Rh3Ge2Se2 [R-3m, no. 166] was studied in SevenNet-l3i5 (machine-learned potential), where its V/N equals 17.0 Å3/atom. Within CHGNet 0.3.0 (machine-learned potential), Ir is found to have a V/N of 14.6 Å3/atom. In the lab, it shows a volume of 14.15 Å³/atom (diffraction). Ti8C5 [R-3m, no. 166] (biaxial ε∥ = -1.2%, (0001) plane) was studied in GGA-PBE, where its V/N equals 12.2 Å3/atom. hexagonal LaCl3 [P63/m, no. 176] (biaxial ε∥ = +3.6%, (0001) plane) was studied in revPBE+D3(BJ), where its V/N equals 27.1 Å3/atom. Within GGA-PBEsol, Ti2CuAl [Cmmm, no. 65] (6 GPa) is found to have a V/N of 14.1 Å3/atom. Within vdW-DF-cx, BaPbNb2O6 [Fm-3m, no. 225] is found to have a V/N of 13.5 Å3/atom. hcp Cd [P63/mmc] was studied in revPBE+D3(BJ), where its V/N equals 21.0 Å3/atom. When Cd (P63/mmc) is measured, the volume is 21.59 Å³/atom (diffraction). Within MACE-MPA-0 (machine-learned potential), InSe [I4/mcm] is found to have a V/N of 29.3 Å3/atom.